Computed values

When InAl5P6 in Pmm2, no. 25 (on the lattice of InAl5As6) is calculated with HSE06@PBE, the calculated smallest direct gap is 2.329 eV.
When In2GaAlO6 in R3, no. 146 (+1.5% shear strain between [1-100] and [0001]) is calculated with DFT-PBE, the mean distance to the nearest neighbour is 1.973 Å, the shortest distance from O to its first shell of neighbours is 1.899 Å and the longest distance from O to its first shell of neighbours is 2.303 Å.
When ordered Ga0.75Al0.25As in Pmm2, no. 25 is calculated with DFT-PBEsol, the volume is 22.7 Å³/atom.
We ran GLLB-SC on HfZrTi2O8 in C222, no. 21 (+1% biaxial strain in the (100) plane) (remark: doubtful) and found that its mean electron effective mass is 1.10 m_e.
Experiment gives HfO2 (P21/c) a highest zone-centre phonon of 773 cm⁻¹ (Raman scattering). When anatase HfO2 is calculated with DFT (LDA) (remark: without LO-TO splitting), the highest zone-center phonon frequency is 676 cm-1.
When TiCrP (P-62m) at ambient pressure is measured, the volume is 12.96 Å³/atom (diffraction). When TiCrP in P-62m, no. 189 (at 15 GPa) is calculated with DFT-PBEsol, the volume is 11.7 Å³/atom.
We ran BLYP on ordered AlSb0.25As0.75 in P-43m, no. 215 and found that its hole mass (harmonic mean over directions) is 0.170 m_e.
When Sn4S3Se in Imm2 (-2% uniaxial strain along [100]) is calculated with rev-vdW-DF2, the longest distance from S to its first shell of neighbours is 2.930 Å and the mean transverse strain is 0.602 %.
When In3GaSe3S in P3m1, no. 156 (at 2 GPa) is calculated with PET-OMAD-S+D3(BJ) (machine-learned potential) (remark: without LO-TO splitting), the highest zone-center phonon frequency is 297 cm-1.
Experimentally, unstrained SiC (α, wurtzite, P63mc) has an electron mass of 0.6 m_e. When wurtzite SiC (+0.75% shear strain between [1-100] and [0001]) is calculated with SCAN, the mean electron effective mass is 0.35 m_e.
When Na2KS3 in Amm2 (+2.25% uniaxial strain along [100]) is calculated with GLLB-SC (remark: doubtful), the mean electron effective mass is 0.57 m_e.
When a sheet of ScGe2SbS5 (+1% biaxial strain in its plane) is calculated with DFT-PBEsol, the mean electron effective mass is 2.28 m_e.
When MgS (Fm-3m) is measured, the volume is 17.61 Å³/atom (diffraction). When MgS in P63mc, no. 186 is calculated with DFT-PBE, the volume is 23.0 Å³/atom.
When Y3ReO8 in Cmcm is calculated with PBEsol0, the calculated band gap is 3.46 eV.
When BiFeO3 in R3c, no. 161 (+2% biaxial strain in the (10-10) plane, other dimensions held) is calculated with DFT (LDA) (remark: doubtful), the energy relative to the unstrained cell is 8.057 meV/atom.
When PbZrO2Se in P4/mmm, no. 123 (at 15 GPa) is calculated with DFT-PBE (remark: doubtful: the cell may not be fully relaxed), the lattice constant a is 4.056 Å, the lattice constant c is 5.174 Å, the density is 7.986 g/cm³, the mean distance to the nearest neighbour is 2.307 Å, the shortest distance from O to its first shell of neighbours is 2.028 Å and the longest distance from O to its first shell of neighbours is 2.029 Å.